an optimally tuned hybrid (PBE-based) gives kyanite-type Al2GeO5 an optimally tuned short-range exact-exchange fraction of 32.3 % and a second central moment of the Wannier function used in the tuning procedure of 0.85 Å².
optB86b-vdW gives Ba2N in R-3m, no. 166 an interlayer sliding barrier of 0.28 meV/Å² and an interlayer slip barrier (harder-to-shear interface if there are two) of 0.28 meV/Å².
r²SCAN gives the (11-20) surface of Hf2Ru5Ga2 in P-3m1 a ΔE_ads of undissociated N2 at the r²SCAN level of -1.11 eV.
r2SCAN+rVV10 gives Sc2Te in C2/m, no. 12 (remark: the magnetic order is undecided) a total magnetic moment per atom of 0.0 μB per atom.
HSE predicts that ordered AgIn0.5Al0.5O2 in P-3m1, no. 164 has a calculated lowest direct bandgap of 3.06 eV, a calculated band gap including spin-orbit coupling of 2.07 eV, a crystallographic density D_x of 6.80 g cm⁻³ and an energy relative to the most stable decomposition products of 97 meV atom⁻¹.
In experiments on Bi2CdO6 (P321), the volume is 13.93 Å³/atom (diffraction). r²SCAN gives Bi2CdO6 in P-31m an average volume per atom of 14 Å³ per atom.
r²SCAN predicts that SrThPt4 in F-43m has a bulk modulus B of 163 GPa.
HSE gives ordered Sc0.25Al0.75N in Amm2, no. 38 a total magnetic moment per atom of 0.0 μB per atom.